C40 VSi2 (P6222), +1% uniaxial strain along [0001] / PET-OMat-S (machine-learned potential) / average volume per atom 12.9 Å³ per atom [measured: unstrained VSi2 (P6422): volume 12.82 Å³/atom (diffraction)]
ordered Ge₁.₅Si₁.₅C₂ (Imm2), shear strain of +1.5% between the [010] and [100] directions / OFR2 / density of states within about 0.2 eV of the Fermi energy 0.126 states/eV per atom